Computed values

r2SCAN+D3(BJ) run on SnZr2S5Se [P3m1], at p = 2 GPa (remark: without LO-TO splitting) finished: ω_max(Γ) = 364 cm⁻¹
PET-OMat-S (machine-learned potential) run on Al4V2Hf [I4/mmm] finished: highest zone-center phonon frequency of the computed cell = 400.1 cm⁻¹
PET-OMat-S (machine-learned potential) run on GaIn2As3 [I-4m2] finished: lattice thermal conductivity (κxx + κyy + κzz)/3 at room temperature = 13.34 W/m-K, κ_lat ⊥ c at room temperature = 14.42 W/m-K, c-axis κ_lat at room temperature = 11.19 W/m-K, mean phonon thermal conductivity κph at room temperature, excluding phonon-isotope scattering = 13.38 W/m-K
evGW0@r2SCAN run on InSc2YN4 [I4/mmm], +2% strain along [110], no Poisson relaxation finished: theoretical minimum direct energy gap = 1.723 eV
r²SCAN run on Heusler AlRu2Nb, +1% equibiaxial strain in (001) finished: min. optical phonon freq. at Γ (imag. as negative) = 197.2 cm⁻¹
BEEF-vdW run on Pd5Ge [C2/m] finished: formation enthalpy = -0.27 eV atom⁻¹
B1WC run on Al3In3Sb2As4 [P3m1] finished: theoretical E_gap = 1.00 eV
HSE06+D3(BJ) run on PoCl [C2/m] finished: formation enthalpy = -0.49 eV atom⁻¹
MN12-SX run on Mg2SrN2 [P-3m1], ε_[1-100] = -0.75%, uniaxial finished: theoretical E_gap = 3.06 eV
r²SCAN run on Pb2WO5 [C2/c] finished: bulk elastic modulus = 80 GPa
HISS run on IrTi3Ta2 [R-3m] finished: density of states N(E) averaged over approximately EF ± 0.2 eV = 0.516 states/eV per atom
HSE run on ordered Cd0.375Zn0.625S0.75Se0.25 [P3m1] finished: theoretical E_gap = 1.84 eV
r²SCAN run on Al3Rh [Pm-3m] finished: V/N = 14.2 A^3/atom
optB88-vdW run on KBiSe2 [R3m], at 3 GPa finished: V/N = 29.3 A^3/atom [measured: KBiSe2 (R-3m) at ambient pressure: volume = 30.22 Å³/atom (298 K, diffraction)]
GGA-PBEsol run on In2Au [P4/mmm], in the PdIn2 lattice (remark: doubtful) finished: ⟨vF⟩ = 10.84 10⁵ m/s
PET-OMat-S (machine-learned potential) run on ZnAgHfMg [F-43m] finished: longitudinal wave speed cL in a polycrystal = 4.069 km/s, polycrystalline shear wave velocity = 2.145 km/s, θD from the mean sound velocity = 271.0 K
HSE run on Th2N2Se [P-3m1], ε_[1-100] = -2%, uniaxial finished: theoretical E_gap = 2.31 eV
r²SCAN run on L12 titanium trialuminide [Pm-3m] finished: min. optical phonon freq. at Γ (imag. as negative) = 271.4 cm⁻¹, electron-phonon coupling strength λ = 0.328, electron MFP at room temperature = 9.355 nm
GGA-PBEsol run on CoCuAl2 [Fm-3m] finished: bulk elastic modulus = 161 GPa
MACE-MPA-0+D3(BJ) (machine-learned potential) run on RbCdSb [P63/mmc] finished: bulk elastic modulus = 25 GPa
r²SCAN run on CaMgAg4 [F-43m] finished: density of states N(E) averaged over approximately EF ± 0.2 eV = 0.473 states/eV per atom, polarization-averaged intraband plasma energy = 5.878 eV, ρ × λ (directional average) = 11.65 10⁻¹⁶ Ω m²
SevenNet-0 (machine-learned potential) run on AlZn2Y3 [P4/mmm] finished: Hill shear modulus = 20.17 GPa, E_VRH = 54.52 GPa, elastic stiffness c11 = 80.89 GPa, elastic stiffness c12 = 49.95 GPa, elastic stiffness c13 = 51.33 GPa, elastic stiffness c33 = 84.77 GPa
MACE-MPA-0 (machine-learned potential) run on MnTi3Hf2 [R-3m] finished: bulk elastic modulus = 143 GPa
HSE03 run on AuCuSc2C [P4/mmm], at p = 4 GPa finished: theoretical E_gap = 0.00 eV
GGA-PBEsol run on CdS [P63mc], at 1.5 GPa (remark: doubtful) finished: orientationally averaged electronic relative permittivity εr,∞ = 6.373, static refractive index n(0) averaged over directions = 2.525 [measured: CdS (greenockite, P63mc) at ambient pressure: refractive index = 2.506 (at 589 nm); CdS (wurtzite, P63mc) at ambient pressure: electronic permittivity = 5.32 (298 K)]
HSE run on KCP [Cc] finished: V/N = 32.0 A^3/atom
r2SCAN+D3(BJ)-ATM run on 8H-silicon carbide [P6_3mc], ε_[1-100] = -1.5%, uniaxial finished: V/N = 10.1 A^3/atom [measured: unstrained SiC (8-layer polytype, P63mc): volume = 10.34 Å³/atom (diffraction)]
HSE run on K3SbTe3 [R3m] finished: formation enthalpy = -0.84 eV atom⁻¹
TASK run on La3Ca3As2PS3 [Cm] (remark: doubtful) finished: average electron effective mass = 0.39 mₑ
HSE run on CsKH2I4 [I422] finished: theoretical E_gap = 4.61 eV
DFT-LDA run on ordered Mg0.2Zn0.8Se0.2Te0.8 [Imm2] (remark: doubtful: it includes the strain energy of another functional's geometry) finished: formation enthalpy = -0.53 eV atom⁻¹
BEEF-vdW run on In2AgSb [Cm] finished: V/N = 26.1 A^3/atom